Calculated properties

compound	symmetry	functional	remark	result	measured
RbCr3TeO8	C2/m	r2SCAN+U	-	maximum local moment m_max 2.41 μB; μ_0M_s 0.00 T; lowest energy among non-FM spin configurations, referenced to FM -7 meV per magnetic atom	-
LiFeH₃ (lithium iron hydride)	Pm-3m	r2SCAN	-	volume per atom 6.6 Å³/atom	-
MgPO₃F	R-3	r2SCAN+rVV10	-	volume per atom 11.8 Å³/atom	-
magnesium iodide	I-42d	HSE06+D3	-	calculated bandgap 4.69 eV	-
Y₂In₃N₅ (yttrium indium nitride)	Cmc2₁	HSE06	-	calculated Eg (direct) 2.26 eV	-
CsCu₃O₂ (cesium copper oxide)	P-3m1	HSE06	-	net magnetic moment μ 0.00 Bohr magnetons per atom	-
CsLi₃Zn₂Se₄ (cesium lithium zinc selenide)	I-4m2	r2SCAN	-	E_f -1.23 eV/atom	-
C2N2SBr2	P21/m	r2SCAN+D4	-	density 2.67 g cm⁻³; formation energy ΔEcp relative to the most competing phases 292 meV atom⁻¹	-
CaNi₂MnO₆ (calcium nickel manganese oxide)	C2	r2SCAN	-	net magnetic moment μ 0.00 Bohr magnetons per atom	-
Zr₅As₂Te₄	R-3m	r2SCAN+rVV10	-	volume per atom 24.4 Å³/atom	-
FeSc4Al3O12	P-6m2	r2SCAN+U	-	stabilisation energy of the lowest-energy order found (collinear or non-collinear) with respect to the candidate's own magnetic order 19.3 meV per magnetic atom; energy gain of noncollinear order at fixed geometry 22.6 meV per magnetic atom; angle between moments on the nearest non-collinearly aligned neighbours 120 degrees; energy gain of noncollinear order over the lowest collinear state 19.3 meV per magnetic atom; noncoplanar stabilization energy relative to the most stable coplanar or collinear spin configuration 0.0 meV per magnetic atom; stabilization energy of the lowest collinear or noncollinear state relative to the ferromagnet 273 meV per magnetic atom	-
Rh2Ge	Pnma	PBE	-	net magnetic moment μ 0.00 Bohr magnetons per atom	-
LaAuAl	Imm2	r2SCAN	-	E_f -0.82 eV/atom	-
LiMnRuBr₆ (lithium manganese ruthenium bromide)	P312	r2SCAN+U	the magnetic order is undecided	net magnetic moment μ 0.00 Bohr magnetons per atom	-
Ti-In compound Ti₃In	Pm-3m	r2SCAN	-	E_f -0.19 eV/atom	-
silver hexafluorotantalate	P4₂/mcm	r2SCAN	-	volume per atom 14.7 Å³/atom	volume 14.98 Å³/atom (diffraction)